First-principles data

CuInAl3GaO8 [R3m, rhombohedral] / DFT (r2SCAN) / lattice parameter along the a axis: 5.803 Å / length of lattice vector c: 14.59 Å / ρ_calc: 5.351 g/cc / avg. NN distance r_NN: 1.933 Å
GaBNP [P3m1, trigonal], -3.6% (0001) biaxial strain / DFT (PBEsol) / lattice parameter along the a axis: 3.064 Å / length of lattice vector c: 5.397 Å / ρ_calc: 4.750 g/cc / avg. NN distance r_NN: 1.744 Å / minimum first-shell distance around N: 1.567 Å / maximum first-shell N–neighbour separation r_max: 1.567 Å
InGaO3 [R3c, rhombohedral], +0.75% (0001) biaxial strain / DFT (r2SCAN) / lattice parameter along the a axis: 5.292 Å / length of lattice vector c: 13.71 Å / ρ_calc: 6.966 g/cc / avg. NN distance r_NN: 1.981 Å / minimum first-shell distance around O: 1.945 Å / maximum first-shell O–neighbour separation r_max: 2.254 Å
Ag2TaAsO6 [P-1, triclinic] / DFT (r2SCAN) / lattice parameter along the a axis: 6.461 Å / lattice parameter b: 6.680 Å / length of lattice vector c: 7.412 Å / ρ_calc: 6.524 g/cc / avg. NN distance r_NN: 1.842 Å
Pt2Te [P6_3/mmc, hexagonal] / DFT (r2SCAN) / lattice parameter along the a axis: 3.918 Å / length of lattice vector c: 8.829 Å / ρ_calc: 14.65 g/cc / avg. NN distance r_NN: 2.693 Å
Ti3Ir2NiInAl2 [Amm2, orthorhombic] / DFT (r2SCAN) / lattice parameter along the a axis: 3.045 Å / lattice parameter b: 12.51 Å / length of lattice vector c: 7.230 Å / ρ_calc: 9.113 g/cc / avg. NN distance r_NN: 2.529 Å
MgZnO2 [P-4m2], +2% biaxial strain in the (001) plane / DFT (r2SCAN) / lattice parameter along the a axis: 3.295 Å / length of lattice vector c: 8.780 Å / ρ_calc: 4.240 g/cc / avg. NN distance r_NN: 1.975 Å / minimum first-shell distance around O: 1.968 Å / maximum first-shell O–neighbour separation r_max: 1.987 Å
ordered Sc0.5In0.5N [P3m1, trigonal], P = 8 GPa / DFT (r2SCAN) / lattice parameter along the a axis: 3.531 Å / length of lattice vector c: 5.258 Å / ρ_calc: 5.493 g/cc / avg. NN distance r_NN: 2.093 Å / minimum first-shell distance around In: 2.118 Å / maximum first-shell In–neighbour separation r_max: 2.159 Å
ordered InP0.75As0.25 [P3m1, trigonal], [0001] axis strained uniaxially by +2.4% / hybrid DFT (HSE06) / lattice parameter along the a axis: 4.181 Å / length of lattice vector c: 14.12 Å / ρ_calc: 4.870 g/cc / avg. NN distance r_NN: 2.579 Å / minimum first-shell distance around P: 2.571 Å / maximum first-shell P–neighbour separation r_max: 2.597 Å
MnP-type WP [Pnma, orthorhombic] / DFT (PBEsol) / lattice parameter along the a axis: 5.691 Å / lattice parameter b: 3.227 Å / length of lattice vector c: 6.220 Å / ρ_calc: 12.49 g/cc / avg. NN distance r_NN: 2.456 Å [experimental value: a = 5.722, b = 3.243, c = 6.211 Å (MnP-type orthorhombic, 300 K, Pnma setting, powder X-ray diffraction, on the paper's own axes), density = 12.3 g/cm³ (MnP-type)]
AuIn3As2Te2 [P-4m2, tetragonal] / DFT (r2SCAN) / lattice parameter along the a axis: 4.423 Å / length of lattice vector c: 12.64 Å / ρ_calc: 6.355 g/cc / avg. NN distance r_NN: 2.686 Å / minimum first-shell distance around As: 2.662 Å / maximum first-shell As–neighbour separation r_max: 2.668 Å
TaNi5 [Cmmm] / DFT (r2SCAN) / lattice parameter along the a axis: 3.596 Å / lattice parameter b: 10.60 Å / length of lattice vector c: 3.615 Å / ρ_calc: 11.43 g/cc / avg. NN distance r_NN: 2.492 Å / minimum first-shell distance around Ta: 2.524 Å
SrYAgSe3 [Cmcm, orthorhombic] / hybrid DFT (HSE06) / lattice parameter along the a axis: 4.180 Å / lattice parameter b: 13.81 Å / length of lattice vector c: 10.71 Å / ρ_calc: 5.597 g/cc / avg. NN distance r_NN: 2.742 Å / mean bond length at the Ag site for 4-fold coordination: 2.619 Å
ordered Sn0.125Si0.375Ge0.5 [P3m1, trigonal] / DFT (r2SCAN) / lattice parameter along the a axis: 4.013 Å / length of lattice vector c: 13.25 Å / ρ_calc: 4.435 g/cc / avg. NN distance r_NN: 2.441 Å
CeFeGe3 [I4mm, tetragonal], [001] axis strained uniaxially by -2% / DFT (r2SCAN) / lattice parameter along the a axis: 4.285 Å / length of lattice vector c: 9.691 Å / ρ_calc: 7.724 g/cc / avg. NN distance r_NN: 2.432 Å / minimum first-shell distance around Ge: 2.227 Å / maximum first-shell Ge–neighbour separation r_max: 2.313 Å [experimental value: unstrained CeFeGe3 (I4mm): a = 4.332, c = 9.955 Å]
27R-SiC [R3m, rhombohedral], -0.8% (0001) biaxial strain / DFT (r2SCAN) / lattice parameter along the a axis: 3.053 Å / length of lattice vector c: 68.10 Å / ρ_calc: 3.269 g/cc / avg. NN distance r_NN: 1.873 Å / minimum first-shell distance around Si: 1.872 Å / maximum first-shell Si–neighbour separation r_max: 1.892 Å [experimental value: unstrained SiC (27R, R3m): a = 3.08, c = 68 Å, density = 3.21 g/cm³]